Computed values

[LDA] trigonal HfSnS₂Se₂ (P3m1), -3.6% biaxial strain in the (0001) plane: volume per atom = 21.6 Å^3/atom
[rVV10] trigonal SnGeO₄ (P3̄m1): volume per atom = 12.6 Å^3/atom
[PBEsol] monoclinic TiIrO₄ (P2₁/c), -0.5% uniaxial strain along [001]: volume per atom = 10.5 Å^3/atom
[MACE-MPA-0 (machine-learned potential)] trigonal CaAgGaSb₂ (P3m1), -2% biaxial strain in the (0001) plane: volume per atom = 27.2 Å^3/atom
[PBE] orthorhombic Na₃LiZn₂S₄ (Imm2), +0.8% uniaxial strain along [100]: volume per atom = 20.9 Å^3/atom
[MACE-MPA-0 (machine-learned potential)] Na2O (Pn-3m): volume per atom = 21.1 Å^3/atom [lab value: Na2O (Fm-3m): volume 14.25 Å³/atom (diffraction)]
[r2SCAN] B1 hafnium carbide: volume per atom = 12.4 Å^3/atom
[PET-OMat-S (machine-learned potential)] BaMnSb2 (I4/mmm): volume per atom = 30.5 Å^3/atom [lab value: volume 31.22 Å³/atom (diffraction)]
[PET-MAD-S 1.6 (machine-learned potential)] CdHg3Te4 (P-4m2): volume per atom = 35.5 Å^3/atom
[PET-OMat-S (machine-learned potential)] ZnSnO3 (C2/m), +4.5% uniaxial strain along [001]: volume per atom = 13.0 Å^3/atom
[PET-MAD-S 1.6 (machine-learned potential)] rhombohedral AlSc₃O₆ (R3), -1.5% uniaxial strain along [0001]: volume per atom = 10.7 Å^3/atom
[r²SCAN+rVV10] fluorite-type SnO2 (Fm-3m): volume per atom = 10.7 Å^3/atom [lab value: SnO2 (P42/mnm): volume 11.92 Å³/atom (diffraction)]
[SevenNet-0 (machine-learned potential)] rhombohedral Zn₂SSe (R3m): volume per atom = 21.9 Å^3/atom
[r2SCAN] orthorhombic Ba₃Al₂Sn₂ (Immm), +0.8% biaxial strain in the (001) plane: volume per atom = 36.4 Å^3/atom [lab value: unstrained Ba3Al2Sn2 (Immm): volume 35.41 Å³/atom (diffraction)]
[MACE-MPA-0 (machine-learned potential)] tetragonal Hf₅ZrN₆ (P4/mmm): volume per atom = 11.7 Å^3/atom
[PBE+D3(BJ)] Cu3AsS4 (Pmn21): volume per atom = 18.1 Å^3/atom [lab value: volume 18.27 Å³/atom (diffraction)]